Computed values

* Mn2Hf3Si4 (space group C2/m): PET-OMat-S (machine-learned potential) (remark: without LO-TO splitting) highest zone-center phonon 464 cm⁻¹
* Y2NiAl4Si2 (space group I4/mmm): MACE-MPA-0 (machine-learned potential) (remark: without LO-TO splitting) highest zone-center phonon 333 cm⁻¹
* LuGaAl2O6 (space group P4/mmm): DFT (PBEsol) (remark: without LO-TO splitting) highest zone-center phonon 842 cm⁻¹
* MgZn2S3 (space group I-4m2): DFT (PBEsol) (remark: without LO-TO splitting) highest zone-center phonon 385 cm⁻¹
* InAlO3 (space group R3c), -1.5% biaxial strain in the (0001) plane, other dimensions held: DFT (r2SCAN) (remark: without LO-TO splitting) highest zone-center phonon 731 cm⁻¹
* KCdBiBr6 (space group P312): WC (remark: without LO-TO splitting) highest zone-center phonon 170 cm⁻¹
* Si4Ge3Sn (space group Pmm2), +4.5% biaxial strain in the (010) plane, other dimensions held: GFN1-xTB (tight binding) (remark: without LO-TO splitting) highest zone-center phonon 315 cm⁻¹
* C2H5Cl (space group P2_1/c), at 1 GPa: r2SCAN+D3(BJ) (remark: without LO-TO splitting) highest zone-center phonon 3180 cm⁻¹
* Hg4CdSe4Te (space group Imm2): PET-OMat-S+D3(BJ) (machine-learned potential) (remark: without LO-TO splitting) highest zone-center phonon 175 cm⁻¹
* Ba2Ag4Sn3Pb (space group P-4m2): PET-OMAD-S (machine-learned potential) (remark: without LO-TO splitting) highest zone-center phonon 156 cm⁻¹
* HfSeBr2 (space group R3m): MACE-MPA-0 (machine-learned potential) (remark: without LO-TO splitting) highest zone-center phonon 322 cm⁻¹
* neptunium monosulfide (space group Fm-3m): DFT (r2SCAN) (remark: doubtful; without LO-TO splitting) highest zone-center phonon 272 cm⁻¹
* Ni2S3 (space group R-3): MACE-MPA-0 (machine-learned potential) (remark: without LO-TO splitting) highest zone-center phonon 304 cm⁻¹
* Sc5FePd4 (space group P4/mmm): SevenNet-l3i5 (machine-learned potential) (remark: without LO-TO splitting) highest zone-center phonon 267 cm⁻¹
* TaMnC (space group P-62m): PET-OMat-S (machine-learned potential) (remark: without LO-TO splitting) highest zone-center phonon 515 cm⁻¹
* RbKBrI (space group P4/mmm), -1.6% biaxial strain in the (110) plane: DFT (PBEsol) (remark: without LO-TO splitting) highest zone-center phonon 128 cm⁻¹
* MnFe4Pt4Ni (space group P4mm): PET-OMat-S (machine-learned potential) (remark: without LO-TO splitting) highest zone-center phonon 255 cm⁻¹
* Sn2Cd6S7Se (space group P3m1): SevenNet-0 (machine-learned potential) (remark: without LO-TO splitting) highest zone-center phonon 267 cm⁻¹
* TaIrNi2 (space group P4/mmm): SevenNet-l3i5 (machine-learned potential) (remark: without LO-TO splitting) highest zone-center phonon 230 cm⁻¹
* rutile magnesium difluoride, -3% biaxial strain in the (001) plane: DFT (PBEsol) (remark: without LO-TO splitting) highest zone-center phonon 549 cm⁻¹; vs measured: unstrained MgF2 (rutile, P42/mnm): highest zone-centre phonon = 511.2 cm⁻¹ (single crystal, 300 K, Raman spectroscopy)
* NaLi2AcBi2 (space group P-3m1): PET-OMat-S (machine-learned potential) (remark: without LO-TO splitting) highest zone-center phonon 304 cm⁻¹
* Ba3Pb2Ge2 (space group Immm): PET-OMat-S (machine-learned potential) (remark: without LO-TO splitting) highest zone-center phonon 151 cm⁻¹
* C10H8N2S (space group P-1), at 3 GPa: HSE06+D3(BJ) (remark: without LO-TO splitting) highest zone-center phonon 3284 cm⁻¹
* Ba2InO4 (space group I4/mmm): DFT (PBEsol) (remark: without LO-TO splitting) highest zone-center phonon 598 cm⁻¹